DFT results

Formula	Space group	Case	Functional	Remark	Result	observed
chromium(III) sulfate	R-3, No. 148	-	LAK	-	cell volume per atom 12.5 Å3/atom	volume = 12.30 Å³/atom (diffraction)
CeRu2Si2	I4/mmm, No. 139	-	rVV10	-	cell volume per atom 17.5 Å3/atom	volume = 17.15 Å³/atom (diffraction)
nickel orthosilicate	Fd-3m, No. 227	-	r²SCAN+D4	-	isotropic modulus of rigidity 110 GPa; tensile modulus (isotropic) 286 GPa; Poisson's ratio (polycrystalline average) 0.299; elastic constant C11 391 GPa; elastic constant C12 160 GPa; elastic constant C13 160 GPa	shear modulus = 106 GPa (spinel, single crystal, 298 K), C11 = 366 GPa (spinel, single crystal, 298 K), C12 = 155 GPa (single crystal, 293 K, Brillouin spectroscopy); Ni2SiO4 (olivine, Pnma): Poisson's ratio = 0.29 (single crystal, 298 K, Hill average of single-crystal constants, Brillouin scattering)
Li2PbGeS4	I-42m, No. 121	-	HSE	-	a 6.533 Å; lattice parameter c 7.816 Å	a = 6.522, c = 7.76 Å
tin selenohypodiphosphate	P21/c, No. 14	-	HSE	-	cell volume per atom 27.0 Å3/atom	volume = 25.23 Å³/atom (diffraction)
9R-barium ruthenate	R-3m, No. 166	-	r²SCAN+D3	without LO-TO splitting	top zone-centre optical mode 643 cm-1	highest zone-centre phonon = 625 cm⁻¹ (9-layer polytype, single crystal, 300 K, Raman scattering)
LiSAF (LiSAF)	-	-	r²SCAN	-	cell volume per atom 12.7 Å3/atom	-
Tl6SI4	P4/mnc, No. 128	-	MS2	-	cell volume per atom 37.3 Å3/atom	volume = 36.69 Å³/atom (293 K, diffraction)
zinc-blende beryllium telluride	-	-	LDA	-	a 5.556 Å	a = 5.59 Å (zincblende)
Ba3Gd2P4S16	Pbcn, No. 60	-	r²SCAN+D4	-	a 19.175 Å; lattice parameter b 10.295 Å; lattice parameter c 12.684 Å	a = 19.127, b = 10.28, c = 12.648 Å (293 K, diffraction, on the paper's own axes)
HoPt3	Pm-3m, No. 221	-	LDA	-	cell volume per atom 16.2 Å3/atom	volume = 16.78 Å³/atom (diffraction)
lithium gallium selenide	Pna21, No. 33	-	AM05	-	ΔEf -0.89 eV atom⁻¹	-
orthorhombic iodine	Cmce, No. 64	crystal structure from r2SCAN with D4 dispersion	r²SCAN	-	ε_inf 9.90	-
δ-yttrium sulfide	P21/m, No. 11	-	GGA-PBEsol	-	a 10.095 Å; lattice parameter b 3.981 Å; lattice parameter c 17.393 Å; unit cell parameter beta 98.66 °	-
β-GaS	P63/mmc	-	r²SCANh	-	isotropic modulus of rigidity 17.1 GPa; tensile modulus (isotropic) 42.2 GPa; Poisson's ratio (polycrystalline average) 0.229; elastic constant C11 120 GPa; elastic constant C12 30.5 GPa; elastic constant C13 5.0 GPa	C11 = 122 GPa (Brillouin scattering by Polian et al.), C12 = 33 GPa, C13 = 14.3 GPa (single crystal)
CeB6	Pm-3m	-	r²SCAN+rVV10	in its own antiferromagnetic order	net spin moment 0.00 μB per atom	-
niobium iron antimonide half-Heusler	-	-	HSE	-	isotropic modulus of rigidity 93.1 GPa; tensile modulus (isotropic) 240 GPa; Poisson's ratio (polycrystalline average) 0.291; elastic constant C11 369 GPa; elastic constant C12 103 GPa; elastic constant C13 103 GPa	-
zinc bromide	I41/acd, No. 142	-	PBE+D3	-	cell volume per atom 29.0 Å3/atom	volume = 29.42 Å³/atom (diffraction)
monoclinic potassium chlorate	-	-	vdW-DF2	-	a 4.668 Å; lattice parameter b 5.696 Å; lattice parameter c 7.096 Å; unit cell parameter beta 108.85 °	a = 4.657, b = 5.591, c = 7.099 Å (single crystal, single-crystal X-ray diffraction, on the paper's own axes)
rock-salt gadolinium nitride	-	-	HSEsol	-	cell volume per atom 15.1 Å3/atom	volume = 15.62 Å³/atom (diffraction)
cubic lithium sulfide	-	-	B3LYP	-	ΔEf -1.60 eV atom⁻¹	formation enthalpy = -441 kJ/mol (298 K)
AlB2-type VB2	P6/mmm	-	r²SCANh	-	net spin moment 0.03 μB per atom	-
LaIr3	R-3m, No. 166	-	GGA-PBE	-	cell volume per atom 18.8 Å3/atom	-
TlCr5Se8	C2/m, No. 12	-	AM05	-	ΔEf -0.45 eV atom⁻¹	-
Nb4AlC3 MAX phase	-	-	vdW-DF2	-	ΔEf -0.46 eV atom⁻¹	-
W5B21	P63/m, No. 176	-	RPBE	-	a 9.043 Å; lattice parameter c 6.392 Å	-
antifluorite Mg2Ge	Fm-3m	-	BLYP	of the electrons alone, at long wavelengths	optical refractive index 4.13; Δn 0.000	refractive index = 3.9 (at 550 nm, approximate value)
cubic perovskite potassium tantalate	-	-	MS2	-	longitudinal elastic wave velocity 7.42 km/s; transverse speed of sound 4.36 km/s; Debye characteristic temperature 612 K	Debye temperature = 594 K (cubic perovskite, from elastic constants)
rock-salt silver chloride	Fm-3m, No. 225	-	r²SCAN	-	cell volume per atom 21.3 Å3/atom	volume = 21.33 Å³/atom (diffraction)
α-dibismuth trimolybdenum dodecaoxide	-	-	r²SCAN+rVV10	-	cohesive energy E_coh 5.32 eV atom⁻¹	-
K2FeGe3Se8	P21, No. 4	-	GGA-PBEsol	-	ΔEf -0.49 eV atom⁻¹	-
hcp erbium	-	-	revTPSS	-	isotropic modulus of rigidity 31.9 GPa; tensile modulus (isotropic) 77.8 GPa; Poisson's ratio (polycrystalline average) 0.221; elastic constant C11 88.7 GPa; elastic constant C12 25.6 GPa; elastic constant C13 23.6 GPa	shear modulus = 28.3 GPa (hexagonal), Young's modulus = 69.9 GPa (CRC handbook value), Poisson's ratio = 0.237 (hcp), C11 = 84.1 GPa (hexagonal, single crystal, 298 K), C12 = 29.4 GPa (295 K, measured values compiled by Hearmon), C13 = 22.7 GPa (hcp, single crystal, 298 K)